Simulation summary

| Crystal | Space group | System | Method | Remark | Mean electron effective mass [m_e] | measured |
|---|---|---|---|---|---|---|
| YSiGeTaO₈ | I4̄m2, no. 119 | - | DFT (r2SCAN) | - | 1.90 | - |
| β-Si3N4 | P63/m | +0.5% biaxial strain in the (10-10) plane | DFT (PBEsol) | - | 0.50 | Si3N4 (amorphous): electron mass = 0.5 m_e (film, approximate value) |
| ordered W₀.₇₅Mo₀.₂₅S₂ | Pmm2, no. 25 | -1.5% biaxial strain in the (010) plane | PBE+D3(BJ) | doubtful | 0.57 | - |
| lanarkite-type dilead molybdate | - | - | DFT (r2SCAN) | - | 1.05 | - |
| rock-salt RbBr | Fm-3m | at 4 GPa | PW91+SOC | - | 0.35 | - |
| GeSi₂N₄ | P2₁/m, no. 11 | +1% biaxial strain in the (010) plane | GFN1-xTB (tight binding) | - | 0.92 | - |
| iron arsenic sulfide | P2₁/c, no. 14 | - | DFT (PBEsol) | - | 2.66 | - |
| BaSnP2O8 | C2/m | +1.6% uniaxial strain along [001] | DFT (PBEsol) | - | 0.65 | - |
| GaS | - | sheet, +4.5% biaxial strain in its plane | DFT (PBE) | - | 0.19 | - |
| SnGe2O6 | C2 | +2% biaxial strain in the (010) plane, other dimensions held | DFT (PBE) | - | 0.43 | - |
| BaSrPbSnO₆ | P3m1, no. 156 | - | DFT (PBE) | - | 0.46 | - |
| potassium hexachloroniobate(V) | F4̄3m, no. 216 | - | optB88-vdW | doubtful | 1.53 | - |
| Al₆Se₅S | - | sheet | DFT (r2SCAN) | doubtful | 0.51 | - |
| scandium indium nitride (Sc₅In₂N₇) | I4/mmm, no. 139 | -1% biaxial strain in the (110) plane | DFT (PBE) | doubtful: the gap is so narrow that the bands may be inverted | 0.25 | - |
| barium zirconium lead oxide (Ba₂ZrPbO₆) | P4/mmm, no. 123 | +2.4% biaxial strain in the (001) plane, other dimensions held | rSCAN | - | 0.21 | - |
| ordered Sn₀.₅Si₀.₅O₂ | I4̄, no. 82 | +1% biaxial strain in the (110) plane | WC | - | 0.62 | - |
| alpha-Ga₄GeO₈ | - | - | DFT (r2SCAN) | - | 0.28 | - |
| α-gallium oxide | R3̄c, no. 167 | -1% uniaxial strain along [0001] | DFT (PBEsol) | - | 0.23 | Ga2O3 (alpha (corundum, rhombohedral), R-3c): electron mass = 0.297 m_e (film, in the basal plane, infrared ellipsometry) |
| ordered Sn₀.₁Ge₀.₁Si₀.₈C | Pm, no. 6 | - | DFT (PBEsol) | - | 0.32 | - |
| magnesium mercury zinc selenide (MgHg₂Zn₃Se₆) | P31m, no. 157 | - | DFT-LDA | - | 0.06 | - |
| ordered MgSn₀.₅Si₀.₅N₂ | C2, no. 5 | - | DFT (PBEsol) | - | 0.25 | - |
| RbSO2F | P21/m | -1% biaxial strain in the (001) plane | PBEsol+D3 | doubtful | 1.74 | - |
| BeLa₂As₂Te | P6̄m2, no. 187 | - | PW91 | - | 0.71 | - |
| TiGeSi2N4O2 | P1 | +2% uniaxial strain along [010], other dimensions held | DFT-LDA | doubtful | 1.39 | - |